Computed values

formula & space group & case & theory & result & expt. \\
\hline
C10H4Br2N4S4 & #14 & at 2 GPa & r²SCAN+D3(BJ) & mh* (harmonic average over directions) 1.057 m_0 & - \\
AlNi7 & #225 & - & revTPSS & DOS within ~0.2 eV of EF 1.214 states/eV per atom; electron spin polarization in an energy window around EF -61.73 %; largest local magnetic moment (spin contribution) 0.589 μ_B & - \\
fcc elemental ruthenium & - & +0.5% biaxial strain in the (111) plane & GFN1-xTB (tight binding) & mean atomic volume 14.2 A^3/atom & unstrained Ru (P63/mmc): volume = 13.57 Å³/atom (diffraction) \\
Al4GaInSe6 & #8 & +2.25% shear strain between [010] and [001] & SCAN+rVV10 & mh* (harmonic average over directions) 1.341 m_0 & - \\